Calculated properties

Y-Pd-Ag compound Y2PdAg in No. 123, +2% isotropic strain within the (110) plane by r2SCAN+SOC -> calculated band gap 0.00 eV
Pt-Ni-Al compound Pt2NiAl in No. 123 by HSE12 -> calculated band gap 0.00 eV
15R-ZnS, +2.4% [11-20] uniaxial strain by vdW-DF3-opt1 -> calculated band gap 1.90 eV; vs measured: unstrained ZnS (β, F-43m): band gap = 3.54 eV (300 K)
zinc thallium chloride (ZnTl2Cl2) in No. 139, at the lattice parameters of HgTl2Cl2 by hybrid DFT (HSE06) -> calculated band gap 2.82 eV
cesium rubidium oxide (CsRbO2) in No. 20 by hybrid DFT (HSE06) -> calculated band gap 3.44 eV
Mg2Ge2P3Sb in No. 5 by HISS+SOC -> calculated band gap 1.86 eV
barium samarium oxide (BaSm2O3) in No. 164 by r2SCAN-L -> calculated band gap 0.00 eV
iron boride (FeB) in No. 63, (001) plane strained biaxially by +2.4%, remaining dimensions unchanged by DFT (r2SCAN) -> calculated band gap 0.00 eV; vs measured: unstrained FeB (Pnma): band gap = 0 eV (a metal, no gap)
cadmium magnesium zinc selenide (Cd2Mg3ZnSe6) in No. 1 by r2SCAN0 -> calculated band gap 3.58 eV
Ge6SiC in No. 156, +1.5% isotropic strain within the (0001) plane by DFT (LDA) -> calculated band gap 0.00 eV
titanium zinc nitride (Ti2ZnN) in No. 63 by DFT (r2SCAN) -> calculated band gap 0.00 eV
TiTa2W3 in P2/m by PBEsol+DMFT -> calculated band gap 0.00 eV
Ba-Sr-Cu compound BaSrCu2 in No. 123 by rMS-RPBEl -> calculated band gap 0.00 eV
Mg-V-Rh compound MgV2Rh3 in No. 123, at the lattice parameters of MgTi2Rh3 by r2SCAN+rVV10 -> calculated band gap 0.00 eV
CaAu2Si in R-3m, on the lattice of CaCu2Si by HSE12s -> calculated band gap 0.00 eV
Rb6OPo2 in No. 164 by hybrid DFT (HSE06) -> calculated band gap 1.98 eV
Zr2HgN in Cmcm, on the lattice of Zr2ZnN by hybrid DFT (HSE06) -> calculated band gap 0.00 eV
BiCuSeO in No. 129, pressure: 3 GPa by hybrid DFT (HSE06) -> calculated band gap 1.33 eV; vs measured: BiCuSeO (tetragonal ZrSiCuAs-type, P4/nmm) at ambient pressure: band gap = 0.84 eV (powder, UV-Vis-NIR diffuse reflectance)
lanthanum mercury hafnium arsenide (LaHgHfAs3) in No. 11 by HSE03 -> calculated band gap 0.00 eV
Cd3SSe2 in No. 8 by PBEsol+D3 -> calculated band gap 0.56 eV
Ta2WSiC4 in No. 156, +0.8% isotropic strain within the (0001) plane by HSEsol -> calculated band gap 0.00 eV
CuAl3P2Se2 in No. 115, (001) plane strained biaxially by +2%, remaining dimensions unchanged by AM05 -> calculated band gap 0.96 eV
Cs-Sr-Mg-Bi compound Cs2SrMgBi2 in No. 115 by DFT-PBEsol -> calculated band gap 0.64 eV
wurtzite ZnTe in No. 186, uniaxial strain ∥ [0001]: +4.5%, transverse dimensions constant by hybrid DFT (HSE06) -> calculated band gap 1.88 eV; vs measured: ZnTe (P63mc): band gap = 2.3 eV (nanostructure, micro-photoluminescence of single nanowires at room temperature)
LuSb2O4Cl in P4/mmm, +2.4% biaxial strain in the (100) plane by r2SCAN+D3(BJ) -> calculated band gap 1.29 eV
Cu2ZnSnS4 in I-42m by HISS -> calculated band gap 1.65 eV
magnesium zinc oxide (Mg3ZnO4) in No. 187 by TASK -> calculated band gap 4.20 eV
wolframite-type MgMoO4 by DFT (LDA) -> calculated band gap 2.51 eV; vs measured: MgMoO4 (C2/m): optical gap = 4.97 eV (the energy at which the edge's Urbach tails converge, from 100 to 500 K, by optical absorption, on a single crystal)
Hf3S3SeTe2 in P31m by HSE06+D3(BJ) -> calculated band gap 0.52 eV
BeZnSi2Sb4 in No. 82 by hybrid DFT (HSE06) -> calculated band gap 1.09 eV
RbLi2BiBr3Cl3 in P1, -0.5% biaxial strain in the (100) plane by GW (G0W0@r2SCAN) -> calculated band gap 5.73 eV
Ti3Sn2S5Se5 in No. 156 by HSE12 (remark: doubtful) -> calculated band gap 0.52 eV